Simulation summary

- TiW (Fd-3m): PET-OMAD-S (machine-learned potential) (remark: without LO-TO splitting) highest optical phonon frequency at Γ 270 cm^-1
- LaWF6 (Fm-3m), constrained to the ScWF6 lattice: DFT-HSE06 (remark: doubtful: the result may have an error that comes from the set-up or the analysis; without LO-TO splitting) highest optical phonon frequency at Γ 729 cm^-1
- HfSn2PtS8 (C2/m), -3% (100) biaxial strain: DFT-HSE06 (remark: without LO-TO splitting) highest optical phonon frequency at Γ 350 cm^-1
- InAl2GaP2Sb2 (Pm): DFT-r2SCAN (remark: without LO-TO splitting) highest optical phonon frequency at Γ 432 cm^-1
- ordered SnS0.25Se0.5Te0.25 (Cmmm), constrained to the Pb4SSe2Te lattice: DFT-r2SCAN (remark: without LO-TO splitting) highest optical phonon frequency at Γ 141 cm^-1
- YInS2 (R-3m): DFT-r2SCAN (remark: without LO-TO splitting) highest optical phonon frequency at Γ 266 cm^-1
- In2Al4P3Sb3 (P3m1), -3% biaxial strain in the (11-20) plane: DFT-PBEsol (remark: without LO-TO splitting) highest optical phonon frequency at Γ 447 cm^-1
- Li3AgCl4 (I-42m): DFT-HSE06 (remark: without LO-TO splitting) highest optical phonon frequency at Γ 364 cm^-1
- α-silver aluminium oxide: DFT-PBEsol (remark: without LO-TO splitting) highest optical phonon frequency at Γ 695 cm^-1 [measured: highest zone-centre phonon 711 cm⁻¹ (3-layer polytype, powder, Raman)]
- Sr4SnS5 (I4/mmm): DFT-r2SCAN (remark: without LO-TO splitting) highest optical phonon frequency at Γ 268 cm^-1
- Mo2BSn (P63/mmc): PET-OMat-S (machine-learned potential) (remark: without LO-TO splitting) highest optical phonon frequency at Γ 624 cm^-1
- Mo2P3 (P-6m2), ε_biax = +2.25% in the (0001) plane, all other strains zero: DFT-r2SCAN (remark: without LO-TO splitting) highest optical phonon frequency at Γ 530 cm^-1
- GaAl2N3 (Imm2): DFT-r2SCAN (remark: without LO-TO splitting) highest optical phonon frequency at Γ 734 cm^-1
- GeAs2Te4 (R-3m), ε_biax = +2.4% in the (0001) plane, all other strains zero: rVV10 (remark: without LO-TO splitting) highest optical phonon frequency at Γ 169 cm^-1
- ordered Hg0.25Zn0.75Se0.25Te0.75 (R3m): DFT-r2SCAN (remark: without LO-TO splitting) highest optical phonon frequency at Γ 216 cm^-1
- B2NP (Pmn2_1): DFT-PBEsol (remark: without LO-TO splitting) highest optical phonon frequency at Γ 996 cm^-1
- ZrIn2Ga (I4/mmm), under an applied pressure of 0.5 GPa: PET-MAD-S 1.6 (machine-learned potential) (remark: without LO-TO splitting) highest optical phonon frequency at Γ 193 cm^-1
- hafnon (hafnium(IV) silicate), under an applied pressure of 10 GPa: DFT-PBEsol (remark: without LO-TO splitting) highest optical phonon frequency at Γ 1072 cm^-1 [measured: HfSiO4 (I41/amd) at ambient pressure: highest zone-centre phonon 1018 cm⁻¹ (Raman spectroscopy)]
- SrCu2O3 (Pmmn): DFT-r2SCAN (remark: without LO-TO splitting) highest optical phonon frequency at Γ 617 cm^-1
- ordered Sc0.25In0.25Al0.5N (P2/m): MACE-MPA-0+D3(BJ) (machine-learned potential) (remark: without LO-TO splitting) highest optical phonon frequency at Γ 633 cm^-1
- ordered SnS0.2Se0.6Te0.2 (R3m), constrained to the Ge5SSe3Te lattice: DFT-r2SCAN (remark: without LO-TO splitting) highest optical phonon frequency at Γ 220 cm^-1
- GeAsSe (Pnna): rVV10 (remark: without LO-TO splitting) highest optical phonon frequency at Γ 295 cm^-1
- ordered Mg0.75Hg0.25Se (P-43m): DFT-PBEsol (remark: without LO-TO splitting) highest optical phonon frequency at Γ 294 cm^-1
- In4Al2AsPSb4 (C2): DFT-r2SCAN (remark: without LO-TO splitting) highest optical phonon frequency at Γ 341 cm^-1